Simulation summary

CaTeO4 (space group Pbcn, No. 60), start: r²SCAN / G0W0 from r2SCAN / least direct gap by G0W0 from r2SCAN: 5.43 eV / excess of the least direct gap over the band gap by G0W0 from r2SCAN: 0.00 eV
V5C2 (space group C2/m, No. 12), (13-1)-oriented surface / r2SCAN / work function: 3.70 eV
Y3MgAl2 (space group P-3m1, No. 164) / r2SCAN / bulk modulus: 59 GPa
ZnMnTe2 (space group R3m, No. 160) / r2SCAN+rVV10 / theoretical band gap: 1.71 eV [observed: ZnMnTe2 (alloy, F-43m): optical gap = 2.0 eV (UV-vis-NIR absorption edge)]